First-principles data

CsSnN (F-43m, no. 216) | DFT-HSE06 | calculated min. direct gap 1.35 eV
KCuMn2O6 (C2/m, no. 12), gap: HSE06, wavelength: 589, thickness: 500 | r2SCAN+U with independent particles and HSE06's gap, at 589 nm | index of refraction at λ = 589 nm (if hν is below the direct bandgap) 2.38 | optical birefringence at λ = 589 nm (provided ħω is below the direct bandgap) 0.520
RuRh4Ga5 (C2/m) | DFT-r2SCAN | theoretical density 10.61 g cm⁻³ | signed distance to the hull of all other phases (positive above) 0 meV atom⁻¹ | cohesion energy 4.91 eV atom⁻¹ | total DOS at the Fermi energy 0.19 per eV per atom
BaPbF6 (R-3, no. 148) | r2SCAN+rVV10 | theoretical density 6.52 g cm⁻³ | cohesion energy 4.34 eV atom⁻¹
La4CuO7 (C2/m, no. 12) | DFT-r2SCAN | theoretical density 6.67 g cm⁻³ | signed distance to the hull of all other phases (positive above) -6 meV atom⁻¹ | cohesion energy 6.51 eV atom⁻¹
Li2Fe3SbO8 (Cc, no. 9) | r2SCAN+U | spin polarisation of the current along its most favourable direction 0.0 % | maximum altermagnetic spin splitting 0.00 eV | average altermagnetic spin splitting 0.000 eV | energy of the lowest non-altermagnetic order relative to the lowest altermagnetic order -0.4 meV per magnetic atom
Fe3PdN (Pm-3m, no. 221) | DFT-PBE | formation enthalpy -0.12 eV atom⁻¹
CePt2SiP (P4/nmm, no. 129) | DFT-PBE | cell volume per atom 17.9 Å³/atom
La2MnRuO6 (P2_1/c, no. 14) | r2SCAN+U | theoretical density 6.90 g cm⁻³ | signed distance to the hull of all other phases (positive above) 5 meV atom⁻¹
Na4SiS4 (P-42_1c, no. 114) | DFT-r2SCAN | formation enthalpy -1.26 eV atom⁻¹
Ba3GeO5 (I4/mcm) | DFT-PBE | formation enthalpy -2.48 eV atom⁻¹
Sc2Cr3O12 (R32, no. 155) | r2SCAN+U | magnetization M 0.00 μ_B/atom
Lu12Mg3Ni2 (I4/mmm, no. 139) | DFT-r2SCAN | cell volume per atom 25.5 Å³/atom
EuB2O3F2 (Pmn2_1, no. 31) | r2SCAN+U, with Eu²⁺ and U = 5 eV | energy position of the first unoccupied 4f state from r²SCAN+U 13.4 eV | energy position of the topmost occupied 4f state from r²SCAN+U 2.4 eV
RbBiW2O8 (P-3m1) | DFT-HSE06 | cell volume per atom 21.3 Å³/atom
Fe3Pd (Fm-3m) | DFT-r2SCAN | maximum local magnetic moment 3.17 μB | magnetisation μ_0M 2.08 T | spin polarization ratio at the Fermi energy (absolute value) 57 % | magnetic energy difference ΔE = E_other − E_FM (lowest-energy other order) 129.1 meV per magnetic atom
Ni5Te2O12 (R-3, no. 148) | r2SCAN+U | magnetization M 0.00 μ_B/atom
Mg2SiC2 (Ibam, no. 72) | HSEsol | cell volume per atom 11.6 Å³/atom
Ni2Ga3 (P-3m1) | DFT-r2SCAN | calculated bandgap 0.00 eV
TlIn2F7 (Cmmm) | DFT-HSE06 | cell volume per atom 15.6 Å³/atom
MgB2C2 (Imm2) | DFT-r2SCAN | K_0 161 GPa
ordered Bi2Te1.5Se1.5 (Pmn2_1, no. 31) | r2SCAN+rVV10 | calculated bandgap 0.77 eV
Ti6BiSb (Pm-3, no. 200) | DFT-r2SCAN | cell volume per atom 18.3 Å³/atom
Heusler Co2MnSi (Fm-3m, no. 225) | DFT-r2SCAN | cell volume per atom 10.9 Å³/atom [experiment: volume = 11.09 Å³/atom (diffraction)]